[LDA] AuCu3-type YIn3 (space group Pm-3m), (111) surface: work function φ = 4.2 eV
[r2SCAN] nickel, (111) slab: work function φ = 4.9 eV [observed: work function = 5.35 eV (fcc, (111) face)]
[r2SCAN] Y2TiN (space group Immm), (001) surface: work function φ = 2.8 eV
[r2SCAN] Heusler Fe2TiSi, (110) slab, non-spin-polarized: work function φ = 4.4 eV
[r²SCAN+rVV10] Nb5Si2As (space group I4/mcm), (102) surface: work function φ = 4.2 eV
[r²SCAN+rVV10] YPt2Ge (space group Pnma), (211) surface: work function φ = 4.3 eV
[r²SCAN+rVV10] tetragonal Ag2CuGeSe4 (space group I-42m), (001) slab: work function φ = 5.2 eV
[r2SCAN] hexagonal HfBeSi (hafnium beryllium silicide) (space group P6_3/mmc), (10-11) slab: work function φ = 3.8 eV
[r2SCAN] hexagonal intermetallic Rh2Sn3 (space group P6_3/mmc), (10-10) slab: work function φ = 4.4 eV
[r²SCAN+rVV10] monoclinic La3Si2O (space group C2/c), (110) slab: work function φ = 2.0 eV
[PBEsol] NiAs-type titanium monoantimonide (space group P6_3/mmc), (10-12) slab: work function φ = 4.2 eV
[r2SCAN] triclinic intermetallic SrPd6HgBi4 (space group P-1), (10-1) slab: work function φ = 3.6 eV
[r2SCAN] monoclinic LiTi2S4 (lithium titanium sulfide) (space group C2/m), (20-1) slab: work function φ = 5.0 eV
[r2SCAN] Sc2FeSi2 (space group C2/m), (20-1) surface: work function φ = 3.1 eV
[r²SCAN+rVV10] orthorhombic intermetallic CsKSnBi (space group Pbcm), (021) slab: work function φ = 1.9 eV
[r2SCAN] orthorhombic DyTaN2 (dysprosium tantalum nitride) (space group Pnma), (011) slab: work function φ = 2.5 eV
[r2SCAN] ZrVTc2 (space group Fm-3m), (211) surface: work function φ = 3.8 eV
[r2SCAN] tetragonal intermetallic Pd8Al (space group I4/mmm), (110) slab: work function φ = 4.9 eV
[r2SCAN] monoclinic ordered Li2Mg0.5Hg0.5 (space group P2_1/m), (012) slab: work function φ = 3.2 eV
[r²SCAN+rVV10] orthorhombic HfNb2C2 (hafnium niobium carbide) (space group Immm), (001) slab: work function φ = 2.9 eV
[LDA] hexagonal intermetallic BaAuGa (space group P6_3/mmc), (11-24) slab: work function φ = 3.0 eV
[r2SCAN] rhombohedral Rb6PdGe2 (rubidium palladium germanide) (space group R-3m), (0001) slab: work function φ = 1.9 eV
[r2SCAN] orthorhombic intermetallic Hf2Ni3Al5 (space group Cmc2_1), (010) slab, non-spin-polarized: work function φ = 4.2 eV
[r2SCAN] tetragonal intermetallic Th2Tl (space group I4/mcm), (112) slab: work function φ = 3.4 eV
[r2SCAN] trigonal Co2Ga2Ge (cobalt gallium germanide) (space group P-3m1), (01-12) slab, non-spin-polarized: work function φ = 4.8 eV
[r2SCAN] tetragonal intermetallic UNi8 (space group I4/mmm), (101) slab, non-spin-polarized: work function φ = 4.5 eV
[r2SCAN] cubic intermetallic WRu2Zn (space group Fm-3m), (221) slab: work function φ = 4.5 eV
[r²SCAN+rVV10] W3Si4 (space group I4/mmm), (110) surface: work function φ = 4.5 eV
[r2SCAN] orthorhombic La3Ni2Si3 (lanthanum nickel silicide) (space group Cmcm), (010) slab, non-spin-polarized: work function φ = 2.1 eV
[r2SCAN] Y2Zn3 (space group Immm), (114) surface: work function φ = 3.4 eV
[r2SCAN] Co2GaGe (space group Fm-3m), (210) surface: work function φ = 4.5 eV
[r2SCAN] orthorhombic Zr3C2 (zirconium carbide) (space group Fddd), (013) slab: work function φ = 3.4 eV